Computed values

- Ti₄N [No. 65]: MS-PBEl formation energy per atom -0.75 eV/atom
- YRuIr [No. 74], under biaxial strain of -1.5% in the (001) plane: HSE06 average volume per atom 17.4 A^3/atom
- ordered Hf₀.₅Zr₀.₅Au [No. 99]: HSE06 near-Fermi-level density of states (DOS, window half-width ≈ 0.2 eV) 0.416 states/eV per atom, average Fermi velocity 5.357 10⁵ m/s
- ordered Cd₀.₅Zn₀.₅SiSb₀.₅P₁.₅ [No. 1], under 8 GPa pressure: MACE-MPA-0 (machine-learned potential) (remark: without LO-TO splitting) highest phonon wavenumber at q = 0 (without LO–TO splitting) 488 cm⁻¹
- Ga₇P₃As₂Sb₂ [No. 160], strained +3.6% in shear between [112̄0] and [0001]: HISS calculated minimum direct band gap 0.680 eV, strain energy per atom 4.242 meV per atom, shear stress 1.639 GPa
- MoPt [No. 51], under biaxial strain of -0.8% in the (010) plane: SevenNet-l3i5 (machine-learned potential) strain energy per atom 2.651 meV per atom, mean biaxial stress (tension positive) -3.437 GPa
- NaAg₃Cl₃Br [No. 123]: WC (remark: doubtful: it includes the strain energy of another functional's geometry) Na₄Cl₃Br–Ag₄Cl₃Br mixing energy (Pm3̄m endmembers as reference) 3.129 meV per atom
- K₂Te₅ [No. 12]: HSE06 calculated band gap 0.68 eV
- phi-AgIn₂, under biaxial strain of -2% in the (001) plane: LAK near-Fermi-level density of states (DOS, window half-width ≈ 0.2 eV) 0.358 states/eV per atom
- tungsten monocarbide (WC) [No. 11]: PET-OMat-S (machine-learned potential) average volume per atom 11.7 A^3/atom [measured: WC (P-6m2): volume = 10.38 Å³/atom (300 K, diffraction)]
- InTe [Fm-3m], +2.4% biaxial strain in the (111) plane: MACE-MPA-0 (machine-learned potential) (remark: without LO-TO splitting) highest phonon wavenumber at q = 0 (without LO–TO splitting) 63 cm⁻¹
- Ba3AlO4F [I4/mcm]: HSE06+BSE lowest direct exciton binding energy 0.643 eV, n at 589 nm including e–h interaction 1.968
- Al₃Si₂N₃O₄ [No. 119]: PBEsol near-Fermi-level density of states (DOS, window half-width ≈ 0.4 eV) 0.197 states/eV per atom
- alpha-zirconium monosilicide: PET-OMat-S (machine-learned potential) average volume per atom 17.7 A^3/atom [measured: volume = 17.41 Å³/atom (diffraction)]
- ScNi₂Si [No. 194]: PBEsol+DMFT largest persistent d-electron local moment in the paramagnet 0.043 μB, maximum instantaneous local moment of a d shell 0.989 μB, effective mass enhancement 1.103
- AlPS₂Te₂ [No. 1]: PET-OMAD-S (machine-learned potential) formation energy per atom -0.28 eV/atom
- Pt2Rh [P-3m1]: PET-OMAD-S (machine-learned potential) average volume per atom 14.5 A^3/atom
- trigonal barium silicide [No. 164], under biaxial strain of -1.5% in the (0001) plane: HSE06 near-Fermi-level density of states (DOS, window half-width ≈ 0.2 eV) 0.198 states/eV per atom, average Fermi velocity 6.221 10⁵ m/s, strain energy per atom 5.319 meV per atom, mean biaxial stress (tension positive) -2.283 GPa
- AuO [No. 131]: MS-B86bl near-Fermi-level density of states (DOS, window half-width ≈ 0.2 eV) 0.362 states/eV per atom, average Fermi velocity 4.386 10⁵ m/s
- ordered Cd₀.₁₂₅Hg₀.₃₇₅Zn₀.₅S [No. 156]: r2SCAN average volume per atom 22.6 A^3/atom
- ScPt₂Zn [No. 69]: rSCAN calculated band gap 0.00 eV
- titanium (Ti) [No. 191], +0.75% strain applied along the [0001] axis: MEAM (force field) lowest ω_opt(Γ) (< 0 if imaginary) 76.22 cm⁻¹
- CdSiBr6 [R-3]: SG4 (remark: doubtful) hole eff. mass (directional harmonic avg.) 1.133 m_0
- ordered CdS₀.₇₅Te₀.₂₅ [No. 6]: PET-OMat-S+D3(BJ) (machine-learned potential) incompressibility 53 GPa